With DFT (PBEsol), we obtain for monoclinic Ag4HgGe2S7 (space group No. 9) a formation energy of -0.23 eV per atom.

Calculations on SrCuNiP2 (space group F222) (F222 order) with optB88-vdW (remark: doubtful: it includes the strain energy of another functional's geometry) yield an energy relative to the I-4m2 order of -6.830 meV/atom.

With HSE06+D3, we obtain for Sb2Se2Te (space group R-3m) (+2% uniaxial strain along [0001], other dimensions held) a theoretical smallest direct gap of 0.976 eV, an energy relative to the unstrained cell of 0.771 meV/atom and a uniaxial stress, positive in tension of 0.466 GPa.

With HSE06 hybrid DFT, we obtain for tetragonal sodium aluminum fluoride Na3AlF6 (space group No. 139) (external pressure of 20 GPa) an electron effective mass of 0.60 electron masses.

With PET-OMat-S (machine-learned potential), we obtain for Co3RuAl2 (space group Cm) (remark: without LO-TO splitting) a highest zone-center phonon of 366 cm⁻¹.

Calculations on CaK2Se2 (space group P-3m1) (+1.6% biaxial strain in the (10-10) plane) with HSE06 hybrid DFT yield a volume of 32.5 Å³ per atom.

Calculations on monoclinic cadmium mercury oxide Cd5HgO6 (space group No. 12) with SevenNet-0 (machine-learned potential) yield a volume of 13.9 Å³ per atom.

Calculations on rhombohedral LaCuO3 with MACE-MPA-0 (machine-learned potential) yield a volume of 11.8 Å³ per atom. As measured, LaCuO3 (R-3c) has a volume of 11.54 Å³/atom (diffraction).